DFT (r2SCAN) predicts that Tl4MoO5 (P21) has a volume of 24.5 Å³ per atom.
G0W0 from r2SCAN (with r2SCAN's spin-orbit coupling added) gives LuMg2TaN4 (P4122) a calculated least direct gap by G0W0 with spin-orbit coupling of 1.66 eV and a calculated excess of the least direct gap over the band gap by G0W0 with spin-orbit coupling of 0.00 eV.
DFT (r2SCAN) gives YMnPt (P-62m) a net moment of 0.00 μB per atom.
DFT (r2SCAN) gives Eu2HCl4 (R-3m) a density of 4.37 g/cm³, an energy above competing phases of 21 meV/atom and a cohesive energy of 4.04 eV/atom.
In experiments on LiBeBO3 (P-1), the volume is 8.54 Å³/atom (293 K, diffraction). DFT (r2SCAN) predicts that LiBeBO3 (P1) has a volume of 7.9 Å³ per atom.
DFT (PBE) predicts that KNb4O5F (P4/mmm) has a density of 5.71 g/cm³, an energy above competing phases of -22 meV/atom, a cohesive energy of 6.47 eV/atom and a states at Fermi level of 0.21 per eV per atom.
DFT (PBE) predicts that NaIn2GaF6 (Fm-3m) has a volume of 15.7 Å³ per atom.
DFT (PBE) gives RhSbSe (P213) a volume of 20.4 Å³ per atom.
DD-r2SCANH with spin-orbit coupling predicts that Na2PdH4 (P4/mmm) has a calculated band gap of 1.97 eV.
DFT (r2SCAN) gives RbLiMgO2 (C2/m) a volume of 13.9 Å³ per atom.
a learned potential, harmonic, on a structure that the potential relaxed and DFT didn't gives Cs2SiIF5 (P-6) a lowest optical phonon at Γ (negative if imaginary) by a learned potential of 46 cm⁻¹, a highest phonon at Γ without the LO shift by a learned potential of 892 cm⁻¹, a lowest phonon among the waves that double the cell (negative if imaginary) by a learned potential of 23 cm⁻¹, a most imaginary phonon (negative, or 0 if there is none) by a learned potential of 0 cm⁻¹, a top of the phonon spectrum by a learned potential of 937 cm⁻¹ and a mean phonon frequency by a learned potential of 275 cm⁻¹.
DFT (r2SCAN) gives GdMg6Pt3 (P63/m) a volume of 20.3 Å³ per atom.
DFT (r2SCAN) gives MnTlAs (P4/nmm) a density of 7.52 g/cm³, an energy above competing phases of -11 meV/atom, a cohesive energy of 3.04 eV/atom and a states at Fermi level of 0.09 per eV per atom.
r2SCAN+rVV10 gives strontium metaborate (C2/c) a net moment of 0.00 μB per atom.
r2SCAN+rVV10 gives CsCrBr2Cl (Cc) a volume of 29.2 Å³ per atom.
DFT (r2SCAN) gives Na3CaCoFe3O8 (P1) a volume of 13.6 Å³ per atom.
r2SCAN+rVV10 predicts that Rb3ZnCl5 (Fm-3m) has a density of 2.54 g/cm³, an energy above competing phases of 81 meV/atom and a cohesive energy of 3.18 eV/atom.
DFT (r2SCAN) gives Ca3PbN (Pm-3m) a largest atomic moment of 0.20 μB, a magnetisation of 0.05 T, a size of the spin polarisation at Fermi level of 35 % and a lead of parallel spins over the best other order of 10 meV per magnetic atom.
DFT (r2SCAN) predicts that Li2RhAs (F-43m) has a net moment of 0.00 μB per atom.
DFT (r2SCAN) predicts that LaScSb (I4/mmm) has a volume of 29.0 Å³ per atom.
DFT (r2SCAN) gives ScGa3 (Pmmn) an energy of formation of -0.41 eV per atom.
DFT (r2SCAN) predicts that Zn3CrS4 (P-43m) (remark: the magnetic order is undecided) has a largest atomic moment of 3.26 μB, a magnetisation of 0.29 T, a size of the spin polarisation at Fermi level of 100 % and a lead of parallel spins over the best other order of 1 meV per magnetic atom.
DFT (r2SCAN) predicts that CaMnF4 (I41/amd) has a largest atomic moment of 4.40 μB, a magnetisation of 0.00 T and a lead of parallel spins over the best other order of -9 meV per magnetic atom.
DD-RSH-CAM predicts that AlPS4 (P-42c) has a calculated excess of the least direct gap over the band gap by DD-RSH-CAM of 0.40 eV.
r2SCAN+rVV10 gives Na3Ca3AlAs4 (P63mc) a net moment of 0.00 μB per atom.
hybrid DFT (HSE06) gives CsTlO (C2/m) a calculated least direct gap of 2.63 eV.
Measurements on LiLa2OsO6 (P21/c) find an ordered moment of 1.81 μB (powder, for Os, 3.5 K, neutron diffraction). DFT (r2SCAN) predicts that double perovskite LiLa2OsO6 has a largest atomic moment of 1.33 μB, a magnetisation of 0.00 T and a lead of parallel spins over the best other order of -22 meV per magnetic atom.
r2SCAN+U predicts that Ca2Fe3O7 (C2/m) has a largest atomic moment of 3.84 μB, a magnetisation of 0.00 T, a size of the spin polarisation at Fermi level of 0.0 % and a lead of parallel spins over the best other order of -27 meV per magnetic atom.
r2SCAN+U gives RbFe2F7 (Ima2) a calculated least direct gap of 3.89 eV.
DFT (r2SCAN) gives LiBC2O4F2 (Cmcm) an electronic permittivity by r2SCAN of 2.11.
DFT (r2SCAN) gives Ag3P2O7 (Cmm2) a net moment of 0.00 μB per atom.
r2SCAN+U gives olivine magnesium manganese orthosilicate (element: Mg) a mean binding energy of the Mg of 6.34 eV per atom, a mean voltage for removing all the Mg of 3.17 V, a swelling with the Mg, against the emptied crystal of 24.9 %, an energy above rivals with all the Mg removed of 209 meV per atom and a mean voltage of taking out all its Mg of 3.17 V.